| crystal | symmetry | system | theory | remark | result | experiment |
|---|---|---|---|---|---|---|
| TiPtS2Se2 | P3m1, No. 156 | uniaxially strained by -3% along [1-100] | r²SCAN+D3(BJ) | - | lattice constant a 3.484 Å; lattice constant c 11.42 Å; density 6.313 g/cm³; mean distance to the nearest neighbour 2.428 Å; shortest distance from Se to its first shell of neighbours 2.461 Å; longest distance from Se to its first shell of neighbours 2.581 Å | - |
| ordered Mg0.25Cd0.75Te | P3m1, No. 156 | uniaxially strained by +1% along [1-100] | MACE-MPA-0 (machine-learned potential) | - | volume 36.5 Å³/atom | - |
| Sr3SeTe2 | Immm, No. 71 | - | DD-PBE0 | - | calculated smallest direct gap 3.443 eV | - |
| B2PAs | I-42d | -3% uniaxial strain along [110] | r²SCAN+D3(BJ) | - | calculated band gap 1.07 eV | - |
| Sr2Mn2OTe2F2 | I4/mmm, No. 139 | -1.5% strain along [110], no Poisson relaxation | CHGNet 0.3.0 (machine-learned potential) | - | energy relative to the unstrained cell 1.228 meV/atom; uniaxial stress, positive in tension -1.234 GPa | - |
| TaIrCoAl | R3m | - | r²SCAN+rVV10 | - | hole mass (harmonic mean over directions) 1.034 m_e; largest spin moment on one atom 1.653 μB | - |
| Ni2CuSn | I4/mmm, No. 139 | +2% biaxial strain parallel to (001) | LDA+SOC | - | density of states within about 0.2 eV of the Fermi level 0.605 states/eV per atom; mean Fermi velocity 5.158 10⁵ m/s | - |
| ScAgSSe | Cm, No. 8 | -1% biaxial strain parallel to (010) | DFT-r2SCAN | - | volume 20.6 Å³/atom | - |
| CaBi2ZrO6 | R3, No. 146 | - | DFT-r2SCAN | - | lowest optical phonon at the zone centre (negative if imaginary) 74.79 cm⁻¹; mean electronic relative permittivity 5.068; long-wavelength refractive index (mean over directions) 2.251; birefringence (extraordinary less ordinary index) -0.067 | - |
| ordered AlP0.75As0.25 | R-3m, No. 166 | - | DFT-HSE06 | without LO-TO splitting | top optical phonon 388 cm-1 | - |
| WC-type ZrSe | P-6m2, No. 187 | - | DFT-r2SCAN | - | lowest optical phonon at the zone centre (negative if imaginary) 227.3 cm⁻¹ | - |
| KMgAgTe2 | I-4m2, No. 119 | - | LC-ωPBE | - | calculated smallest direct gap 6.729 eV | - |
| GaAl2P2Sb | I-4m2, No. 119 | under an applied pressure of 1 GPa | PET-OMat-S (machine-learned potential) | - | volume 23.4 Å³/atom | - |
| AgF | P6_3/mmc, No. 194 | - | WC | - | density of states within about 0.2 eV of the Fermi level 0.386 states/eV per atom; mean Fermi velocity 1.338 10⁵ m/s | - |
| KNa2SbS2Se2 | Fmm2, No. 42 | - | DFT-r2SCAN | doubtful: the cell and its end members may not have kept one structure | energy of mixing from Na3SbS2Se2 and K3SbS2Se2 in the Fmm2 structure -22.00 meV/atom | - |
| BaZnBO3F | P-6 | - | DFT (LDA) | - | volume 12.9 Å³/atom | volume = 13.59 Å³/atom (diffraction) |
| BeMgZn2S4 | P-42m | -0.5% biaxial strain in the (100) plane | DFT-PBEsol | - | volume 18.5 Å³/atom | - |
| Sc4As3Te | Cmmm | - | DFT-r2SCAN | - | energy of formation -1.57 eV/atom | - |
| TiNbCu | P4/nmm, No. 129 | - | DFT-r2SCAN | - | resistivity times mean free path, ρλ (along c) 15.88 10⁻¹⁶ Ω m² | - |
| TiNbGe | I4/mmm, No. 139 | - | DFT-PBEsol | - | lowest optical phonon at the zone centre (negative if imaginary) 114.0 cm⁻¹ | - |
| RbCdYBr5Cl | P1, No. 1 | - | DFT-r2SCAN | - | volume 37.1 Å³/atom | - |
| Ti4Zr4Bi3Sb | Amm2, No. 38 | - | PET-OMat-S (machine-learned potential) | - | highest zone-centre vibration of the computed cell 228.4 cm⁻¹ | - |
| InBi | P4/nmm | +0.8% biaxial strain in the (001) plane | DFT-r2SCAN | doubtful: it relaxed to a cell whose proportions differ from the given one's by over 8%; without LO-TO splitting | top optical phonon 134 cm-1 | - |
| Pt7Ni2 | P-31m, No. 162 | under an applied pressure of 2.5 GPa | MEAM (force field) | - | volume 14.1 Å³/atom | - |
| NbZrMo4 | F-43m, No. 216 | - | DFT-PBEsol | - | bulk modulus 220 GPa | - |
| AgCuHgSnTe4 | I-4, No. 82 | - | WC | - | energy of formation -0.12 eV/atom | - |
| Pd3TeSe5 | R3, No. 146 | - | optB86b-vdW | - | density of states within about 0.2 eV of the Fermi level 0.441 states/eV per atom | - |
| CsKCdS2 | P3m1, No. 156 | - | DFT-PBEsol | doubtful: the cell is unstable against strain in DFT | elastic constant C11 -156.9 GPa; elastic constant C12 220.2 GPa; elastic constant C13 14.18 GPa; elastic constant C33 32.65 GPa; elastic constant C44 -26.81 GPa | - |
| In2GaPAs2 | Imm2, No. 44 | - | DFT-r2SCAN | - | hole mass (harmonic mean over directions) 0.092 m_e | - |
| Pb2CdSnTe4 | R3m, No. 160 | uniaxially strained by +1% along [0001] | HISS | - | calculated smallest direct gap 1.280 eV; energy relative to the unstrained cell 0.215 meV/atom; uniaxial stress, positive in tension 0.227 GPa | - |
| Pt6InGe | I-42m, No. 121 | - | rev-vdW-DF2 | - | density of states within about 0.2 eV of the Fermi level 0.511 states/eV per atom | - |
| In3Ga5Se5S3 | P3m1, No. 156 | +1.5% biaxial strain parallel to (0001) | r²SCAN+D3(BJ) | - | lowest optical phonon at the zone centre (negative if imaginary) 13.15 cm⁻¹ | - |